We ran PBE0 on orthorhombic FeYbO3 and found that its volume is 11.0 Å³ per atom. Experimentally, it has a volume of 11.01 Å³/atom (diffraction).
We ran PBE+D3 on potassium blue bronze (Mo10K3O30) and found that its longitudinal speed of sound is 4.77 km/s, its transverse speed of sound is 2.84 km/s and its Debye temperature is 349 K. Measurements on K0.30MoO3 (alloy, C2/m) find a Debye temperature of 320 K (calorimetric, low-temperature specific heat).